Simulation summary

[SCAN0] Rb4IrO4 [C2/m]: maximum atom-resolved spin moment = 1.769 μB
[r2SCAN+D3(BJ)] Al5P3As2 [Imm2], at 2 GPa: calculated smallest valence-to-conduction band gap at the same k-point = 1.786 eV
[HSE] half-Heusler TiIrAs [F-43m], -0.5% biaxial strain in the (001) plane: calculated smallest valence-to-conduction band gap at the same k-point = 1.583 eV
[GGA-PBEsol] K2YBiSeS3 [Pm]: CBM effective mass = 0.39 m_0
[HSE] Ba2ZnSeO6 [Fm-3m]: average volume per atom = 12.6 Å³ per atom
[LDA] L12 NbRh3: density of electronic states g(E) within roughly 0.2 eV on either side of the Fermi level = 0.548 states/eV per atom, mean Fermi velocity ⟨vF⟩ = 5.441 10⁵ m/s
[PBEsol+SOC] TlAt [Fm-3m]: average volume per atom = 42.2 Å³ per atom
[HSE06+D3(BJ)] CO2 [R-3c], at 2 GPa (remark: without LO-TO splitting): ω_max(Γ) = 2458 1/cm [experimental value: CO2 (alpha-CO2 (cubic), Pa-3): highest zone-centre phonon = 2344 cm⁻¹ (film, 65 K, infrared transmission spectroscopy)]
[HISS] Ba2ZnCuAl6 [R-3m]: average volume per atom = 23.4 Å³ per atom
[GGA-PBEsol] IrPt2Fe [Pmmm] (remark: not the ground state): E_form = -0.03 eV atom⁻¹
[r²SCAN] TiNi2Si2 [I4/mmm]: density = 5.777 g/cm^3, average nearest-neighbour interatomic distance = 2.347 Å, length of lattice vector a = 3.590 Å, c-axis lattice parameter = 9.879 Å, ⟨dNN⟩ (Ti site, 16-fold coordination) = 2.916 Å
[GGA-PBEsol] Ba4Ag [Pm-3m]: intraband plasma frequency ωp (isotropic average) = 1.932 eV, orientation-averaged ρλ product = 46.26 10⁻¹⁶ Ω m², ν_VRH = 0.275, longitudinal wave velocity of the polycrystalline aggregate = 2.426 km/s, transverse sound velocity vt of the polycrystalline aggregate = 1.352 km/s, Debye temperature from elastic constants = 118.1 K